DFT results

Within PBE+D4, a Ga_Li center in LiAg2 in P-3m1 (sublattice concentration 1/9) is found to have a DOS within ~0.4 eV of EF of 0.271 states/eV per atom. Within GGA-PBE, PdPt3 in Pm-3m is found to have a DOS within ~0.2 eV of EF of 1.884 states/eV per atom. The (11-20) face of ordered In0.5Ga0.5N in P3m1 (10.0 Å thick film) was studied in DFT-LDA, where its electron affinity equals 4.88 eV. A Si_Ge center in Ge3C5 in P-43m (sublattice concentration 1/24) was studied in GGA-PBE, where its unit cell dimension a equals 4.355 Å, its average distance from the impurity site to the 4 nearest atoms equals 1.896 Å and its ΔV/V (per-atom volumes) equals -0.461 %. In2PBr in Pmn21 was studied in PET-OMat-S+D3(BJ) (machine-learned potential), where its volume equals 28.9 Å3/atom. Within B3LYP, ordered InSb0.25P0.75 in P-43m is found to have a theoretical largest spacing between adjacent energy levels near the Fermi level of 0.955 eV and a theoretical gap between the highest occupied and lowest unoccupied levels of 0.955 eV. Within SevenNet-0 (machine-learned potential), Y2Sc6AlInN10 in Pm is found to have an E_form of -1.57 eV/atom. A freestanding sheet of GeS2 in P42/nmc (1 monolayer) was studied in HSE06@PBE, where its electron affinity equals 3.76 eV. Within GGA-PBEsol, the (11-20) face of B2NP in R3m (5.8 Å thick film) is found to have an electron affinity of 4.25 eV. Within WC, a freestanding sheet of SnS2 is found to have a theoretical band gap of 1.53 eV. BeZn5O6 in P31m was studied in MACE-MPA-0 (machine-learned potential), where its Hill-averaged shear modulus GH equals 49.77 GPa, its Hill Young's modulus EH equals 133.0 GPa, its highest Γ-point phonon frequency of the simulation cell equals 672.7 cm⁻¹, its formation energy referenced to the P63mc phases of BeO and ZnO equals 28.94 meV/atom, its Hill-averaged Poisson ratio equals 0.336 and its polycrystalline longitudinal sound velocity equals 6.187 km s⁻¹. O substituting for N (site 2 of 2) in beta-Ge3N4 in P63/m (1 in 16) was studied in DFT-LDA (remark: doubtful: it includes the strain energy of another functional's geometry), where its substitutional energy equals 0.01 eV. A neutral Te vacancy (site 3 of 6) in WMo3Se2Te6 in P3m1 (36-atom cell, from the pure elements) was studied in PET-MAD-S 1.6 (machine-learned potential) (remark: doubtful: it includes the strain energy of another functional's geometry), where its defect formation enthalpy ΔHf equals 2.30 eV. Within AM05, AlAsN2O in Cc is found to have a theoretical band gap of 3.30 eV. KInSe2 in I-42d was studied in MACE-MPA-0 (machine-learned potential), where its volume equals 34.3 Å3/atom. In the lab, KInSe2 (C2/c) shows a volume of 31.17 Å³/atom (diffraction). rock-salt SrSe was studied in GGA-PBEsol, where its highest Γ-point phonon frequency of the simulation cell equals 149.1 cm⁻¹. Within GGA-PBEsol, face-centered cubic Au is found to have a DOS within ~0.4 eV of EF of 0.295 states/eV per atom, a Hill-averaged shear modulus GH of 27.99 GPa, a Hill Young's modulus EH of 79.59 GPa, a second-order elastic constant C11 of 185.0 GPa, a second-order elastic constant C12 of 162.0 GPa and a second-order elastic constant C44 of 49.93 GPa. Experiment gives it a shear modulus of 27.8 GPa (298 K), a Young's modulus of 79 GPa (annealed), a C11 of 192.44 GPa (single crystal, 296.5 K), a C12 of 157 GPa (fcc) and a C44 of 42 GPa (fcc, 298 K). A neutral Vac_C center (next to 3 Al and 3 Zn) in ZnAl3C3 in R3m (calculated in a cell of 28 atoms) was studied in r2SCAN meta-GGA, where its DOS within ~0.4 eV of EF equals 0.214 states/eV per atom. Within GGA-PBE, a S_As center in a sheet of Zn2AsBr (sublattice concentration 1/9) (remark: doubtful) is found to have a net spin magnetization integrated over the cell of 0.500 μB and a max. atomic spin moment ms of 0.074 μB. A freestanding sheet of rhombohedral GeSe in R3m (1 monolayer) was studied in rev-vdW-DF2, where its average nearest-neighbor distance ⟨dNN⟩ equals 2.547 Å, its out-of-plane distance between the outermost atoms equals 1.442 Å and its unit cell dimension a equals 3.637 Å. Within HSE06@PBE, a freestanding sheet of HfSSe in P3m1 (2-layer-thick film) is found to have an electron affinity of 4.73 eV. The (10-10) face of wurtzite HgTe in P63mc (12.0 Å thick film) was studied in revPBE, where its valence band maximum below the vacuum level equals 4.74 eV. When HgTe (F-43m) is measured, the ionisation energy is 5.5 eV (photoelectric threshold). Within GGA-PBE, Cd2SSe in P3m1 is found to have a unit cell dimension a of 4.291 Å, a lattice parameter c of 7.007 Å, a volumetric mass density of 4.992 g/cm³, an average nearest-neighbor distance ⟨dNN⟩ of 2.600 Å and a minimum interatomic distance of 2.572 Å. Within MACE-MPA-0 (machine-learned potential), HfZr2S3 in R32 is found to have a bulk modulus of 178 GPa. A freestanding sheet of CaCdBr4 in P2/m (2-layer-thick film) was studied in DFT-LDA, where its cleavage energy Ecl equals 0.14 J/m2. ordered In0.2Ga0.8As in I-4 was studied in r2SCAN meta-GGA, where its theoretical direct band gap equals 0.728 eV. In the lab, In0.2Ga0.8As (alloy, F-43m) shows a band gap of 1.13 eV (film, 300 K, direct, epitaxial single crystal on (100) GaAs, n = 1e17 to 1e18 cm-3, electroreflectance). Within WC, the (0001) face of Y2O3 in R-3c (10.0 Å thick film) is found to have a valence band maximum below the vacuum level of 3.47 eV. The (100) face of HgZn2SeTe2 in Imm2 (4.3 Å thick film) was studied in GGA-PBE (remark: doubtful: it includes the strain energy of another functional's geometry), where its surface energy γ equals 0.21 J/m2. HfZrSiGeO8 in Pm was studied in MACE-MPA-0 (machine-learned potential), where its volume equals 11.4 Å3/atom. A neutral H interstitial in β-Si3N4 in P63/m (28-atom cell) was studied in DFT-LDA (remark: doubtful), where its net spin magnetization integrated over the cell equals 0.001 μB and its max. atomic spin moment ms equals 0.000 μB. Within GGA-PBEsol, In5GaP3As3 in Cm is found to have a volumetric mass density of 5.153 g/cm³, an average nearest-neighbor distance ⟨dNN⟩ of 2.517 Å, a unit cell dimension a of 15.52 Å, a b of 4.173 Å, a lattice parameter c of 9.942 Å and a conventional unit-cell parameter β of 105.7 deg. MnRuP2 in Pmc21 was studied in MACE-MPA-0 (machine-learned potential), where its frequency of the lowest Γ-point optical mode (negative values denote imaginary frequencies) equals 117.7 cm⁻¹.